Computed values

Crystal	Symmetry	observed	Functional	Calculated VBM–CBM gap [eV]
ZnAlBS4	I-4	-	r2SCAN+rVV10	3.4
Ba2YInSe5	Cmc21	band gap = 2.31 eV (powder, diffuse reflectance)	DFT-HSE06	2.1